(011)-oriented orthoenstatite-type magnesium metagermanate surface; r²SCAN; E_surf: 1.24 J m-2
BiScTe3 (Pnma); r2SCAN+rVV10; bulk modulus K: 31 GPa
Tl2CrO4 (thallium chromate) (Pnma), (102) surface, no spin; r2SCAN+rVV10; E_surf: 0.32 J m-2
Ba3LaIr2O9 (P63/mmc), neutral vacant O site, O-rich; PBEsol; E_f: 3.08 eV
ThOSe (P4/nmm); DD-r2SCANH with spin-orbit coupling; calculated bandgap: 1.72 eV [measured: band gap 1.65 eV (single crystal, single-crystal optical absorption)]
Ba2YO4 (I4/mmm); r2SCAN, with the LDA for the positron; bulk positron lifetime: 179.6 ps
ordered Mg0.25Cd0.25Zn0.5S (I-42m); DD-RSH-CAM with spin-orbit coupling; calculated bandgap: 3.92 eV
BaAs2Se4 (P21/c); r2SCAN+rVV10; density ρ: 5.15 g cm⁻³; energy relative to the most stable decomposition products: 10 meV atom⁻¹; atomization energy per atom: 3.56 eV/atom
(11-21)-oriented TmMgAu surface (P-62m); r²SCAN (remark: on the TmAu side of (11−21), next to Au, Mg and Tm); r²SCAN co-adsorption energy of adjacent H2 fragments: -1.00 eV
BaSm4Si3O12Se (P-6); r²SCAN; density ρ: 6.19 g cm⁻³; energy relative to the most stable decomposition products: 30 meV atom⁻¹ [measured: BaSm4Si3O12Se (hexagonal, P63/m): density 6.287 g/cm³ (single crystal, 153 K, calculated from X-ray cell)]
Tl3BSe3 (P21/m); HSE06; calculated bandgap: 1.50 eV
orthorhombic germanium telluride; r2SCAN+rVV10; modulus of rigidity (G): 32 GPa; Young's modulus: 70 GPa [measured: GeTe (R3m): shear modulus 23.4 GPa (ultrasonic pulse-echo time of flight), Young's modulus 50.9 GPa (resonant ultrasound spectroscopy at room temperature)]
Ba3InN (C2/m); r2SCANh (remark: the magnetic order is undecided); net spin moment: 0.00 μB per atom
Ag4Ta7(PF6)F42 (P1); r2SCAN+D4 (remark: the magnetic order is undecided); net spin moment: 0.07 μB per atom
Tb4Ir7Ge6 (Im-3m), (110) surface; the study of adsorption in the RPA (on RPBE's orbitals and structures); RPA energy of CO bound to a single surface atom minus that at its lowest-energy other site: 0.19 eV
Cu3PSe2S2 (Pmn21); r2SCAN with spin-orbit coupling; r2SCAN spin splitting at the conduction band minimum: 0.000 meV; r²SCAN linear spin-splitting constant α_CBM: 0.10 eV Å; Rashba-like share of the spin pattern at the bottom of the conduction band (r2SCAN meta-GGA): 96 %; r²SCAN single-axis weight of the spin polarisation at the bottom of the conduction band: 70 %; overall weight of one spin axis in the CB-edge spin texture with the r2SCAN meta-GGA: 70 %; valence-band-edge valley splitting calculated with r²SCAN: 0.000 meV
BaZnGa (P-6m2); r2SCAN+rVV10; bulk modulus K: 39 GPa
(011)-oriented Ag2GeTe3 surface (Imm2); r2SCAN+rVV10; E_surf: 0.37 J m-2
La2Sc3Ga4 (P21/c), (30-2) surface; r2SCAN+rVV10; E_vac − EF: 3.36 eV
Sr2Ir (P-3m1); optB86b-vdW; net spin moment: 0.00 μB per atom
(10-10)-oriented Ga4V2O9 surface (P-3c1); r2SCAN+U; E_surf: 1.55 J m-2
ScZr2N (P63/mmc); PBEsol; cell volume per atom: 17.8 Å^3/atom
arsenolite (arsenic trioxide); r2SCAN+rVV10; bulk modulus K: 15 GPa [measured: bulk modulus 7 GPa (synchrotron powder XRD equation of state)]
La2Ni5B4 (C2/m); r2SCAN+rVV10, with faces that a learned potential relaxed and DFT didn't; formation energy of a 5 nm nanoparticle from MLIP-relaxed slabs (no DFT relaxation): -0.296 eV/atom
(130)-oriented Nd2Rh4In3 surface (Cmce); r²SCAN; E_surf: 1.32 J m-2
InAsTe (Pnma); r2SCAN+rVV10; density ρ: 5.79 g cm⁻³; energy relative to the most stable decomposition products: 70 meV atom⁻¹; atomization energy per atom: 2.97 eV/atom [measured: InAsTe (cubic): density 6.1 g/cm³ (calculated from lattice parameter, X-ray diffraction)]
Hf2CoPd (Fm-3m); r²SCAN; ΔHf: -0.44 eV/atom
(131)-oriented BaGaN surface (Cmcm); r²SCAN; E_vac − EF: 3.90 eV
Cu2CdSiSe4 (Pmn21); r2SCAN+rVV10; equilibrium morphology flatness: 1.45; area fraction of the dominant facet family in the Wulff shape: 42 %; mean surface energy of the equilibrium morphology: 0.447 J m-2; formation energy of a 5 nm nanoparticle: -0.372 eV/atom
LuIn7Se20 (Cm); r2SCAN+rVV10; net spin moment: 0.00 μB per atom
Mg5ZrPd6 (Immm); r²SCAN; cell volume per atom: 16.3 Å^3/atom
ScTiSb (P4/nmm); r²SCAN; average formation energy E_f for a vacancy set: 1.84 eV